How well do first-principles methods describe TaN (P-6m2)?

Lattice constant a
- calculated, LDA: 2.904 Å
- measured: 2.936 Å (WC type)
- measured: 2.934 Å (powder XRD refinement)
- measured: 2.94 Å (single crystal, single-crystal XRD)
- measured: 2.933 Å (WC type, formed under pressure)

Lattice constant c
- calculated, LDA: 2.848 Å
- measured: 2.88 Å (WC type, prepared at high pressure)
- measured: 2.883 Å (powder XRD refinement)
- measured: 2.89 Å (single crystal, single-crystal XRD)

Bulk modulus
- calculated, r²SCAN: 360.9 GPa
- calculated, LDA: 382.2 GPa
- measured: 351 GPa (powder, in situ high-pressure X-ray diffraction)
- measured: 369 GPa (powder, synchrotron XRD in a diamond anvil cell to 41 GPa)

Volume
- calculated, LDA: 10.4 Å³/atom
- calculated, GGA-PBE: 10.94 Å³/atom
- measured: 10.78 Å³/atom (diffraction)